When rhombohedral BeHg3Te3S [R3m] is calculated with PBEsol, the average volume per atom is 28.5 Å^3/atom.
As measured, U3Si (Pm-3m) has a volume of 20.52 Å³/atom (diffraction). We ran PBEsol on tetragonal U3Si [I4/mmm] (started as C2/m) and found that its average volume per atom is 18.4 Å^3/atom.
We ran PBEsol on Sn2Zn2SeTe3 [Cm] and found that its average volume per atom is 26.5 Å^3/atom.
We ran SevenNet-l3i5 (machine-learned potential) on PtNi7 [P-6m2] and found that its average volume per atom is 11.5 Å^3/atom.
When rhombohedral La6IrO12 [R-3] (+3% biaxial strain in the (0001) plane) is calculated with PBEsol, the average volume per atom is 16.2 Å^3/atom.
We ran r²SCAN on Ni2Pd2Au3In2 [P1] (Cm order) and found that its average volume per atom is 15.9 Å^3/atom.
We ran HSE06 on InGa3BP5 [R3m] (-2.25% biaxial strain in the (11-20) plane) (remark: doubtful: the cell may not be fully relaxed) and found that its average volume per atom is 19.0 Å^3/atom.
We ran r²SCAN on monoclinic Nb2Ni2Zn3 [C2/m] and found that its average volume per atom is 14.0 Å^3/atom.
When orthorhombic Ba3Sr5Mg [Imm2] (+0.75% biaxial strain in the (010) plane) is calculated with PET-OMat-S (machine-learned potential), the average volume per atom is 53.3 Å^3/atom.
When triclinic Ag3Ga2InSeS5 [P1] is calculated with r²SCAN, the average volume per atom is 23.0 Å^3/atom.
As measured, TaAl3 (I4/mmm) has a volume of 15.75 Å³/atom (293 K, diffraction). When cubic TaAl3 [Fm-3m] is calculated with PBEsol, the average volume per atom is 16.1 Å^3/atom.
We ran HSE06 on Ge10SiC [Cm] (at 1 GPa) and found that its average volume per atom is 20.3 Å^3/atom.
When orthorhombic Ir4CuNi3 [Pmm2] is calculated with r²SCAN, the average volume per atom is 12.7 Å^3/atom.
We ran r²SCAN on Ni4CuAgIn6 [P2/m] (+2.4% uniaxial strain along [100]) and found that its average volume per atom is 18.3 Å^3/atom.
As measured, C22H18O2 (P-1) at ambient pressure has a volume of 9.35 Å³/atom (100 K, diffraction). We ran rVV10 on triclinic C22H18O2 [P-1] (at 2 GPa) and found that its average volume per atom is 8.1 Å^3/atom.
We ran r2SCAN+SOC on orthorhombic HfTi2Ga4 [Immm] and found that its average volume per atom is 16.4 Å^3/atom.
We ran PBEsol on rhombohedral Co3AsO8 [R-3m] (at 20 GPa) and found that its average volume per atom is 9.0 Å^3/atom.
In the lab, unstrained Mg3BN3 (P63/mmc) shows a volume of 12.46 Å³/atom (diffraction). We ran PET-MAD-S 1.6 (machine-learned potential) on Mg3BN3 [P4/mmm] (+0.75% biaxial strain in the (100) plane) and found that its average volume per atom is 10.8 Å^3/atom.
When half-Heusler LiInSi is calculated with optB88-vdW, the average volume per atom is 20.9 Å^3/atom.
We ran BEEF-vdW on SnMo3Se2Te6 [P3m1] and found that its average volume per atom is 27.1 Å^3/atom.
Experimentally, unstrained MnTe (P63/mmc) has a volume of 25.08 Å³/atom (diffraction). We ran SevenNet-0 (machine-learned potential) on wurtzite MnTe [P63mc] (-2% biaxial strain in the (10-10) plane) (remark: not the ground state) and found that its average volume per atom is 32.1 Å^3/atom.
We ran MACE-MPA-0 (machine-learned potential) on tetragonal Rb2CdTiO4 [I-4] and found that its average volume per atom is 19.6 Å^3/atom.
We ran PBEsol on orthorhombic GeSi6C [Amm2] (-1.5% uniaxial strain along [001]) and found that its average volume per atom is 17.5 Å^3/atom.
When monoclinic Zr2N2O [C2/m] (+3% biaxial strain in the (100) plane) is calculated with r²SCAN, the average volume per atom is 12.5 Å^3/atom.